Compound; Space group; System; Method; Mean atomic volume [Å^3/atom]; measured
La2ScTa; Pmm2; -; MACE-MPA-0 (machine-learned potential); 26; -
SnSSe; C2/m; under uniaxial strain of +2% in the [010] direction; PET-OMat-S+D3(BJ) (machine-learned potential); 24; -
Fe7Co; Im-3m; under biaxial strain of +1.2% in the (001) plane; PET-OMat-S (machine-learned potential); 12; -
SnGe3Si2N8; Pm; -1.6% biaxial strain in the (001) plane; PBEsol; 12; -
Na3Bi2PS6; P-3m1; -; SevenNet-l3i5 (machine-learned potential); 23; -
monoclinic nickel(II) tungstate; -; -; r2SCAN; 11; volume 10.65 Å³/atom (diffraction)
2H β-gallium(II) selenide; -; -; LDA; 24; volume 24.24 Å³/atom (diffraction)
Cu3Mn3BiSb2; P3m1; -; PBEsol; 18; -
SnSi4C5; R3m; -; PET-OMat-S (machine-learned potential); 12; -
hexagonal tungstic oxide; P6/mmm; -; LDA; 15; volume 14.99 Å³/atom (diffraction)
SrCdAlSi2; P3m1; -; MACE-MPA-0 (machine-learned potential); 24; -
rutile hafnium dioxide; -; under biaxial strain of +3% in the (001) plane; PBE; 13; unstrained HfO2 (P21/c): volume 11.53 Å³/atom (diffraction)
RuRh; C2/m; -; MACE-MPA-0 (machine-learned potential); 14; -
Sn3Ge5; Cm; -; PET-OMat-S (machine-learned potential); 29; -
CeC; Fm-3m; -; PBEsol; 17; -
TaNb2VC2; Cm; +1.2% uniaxial strain along [100]; MACE-MPA-0 (machine-learned potential); 13; -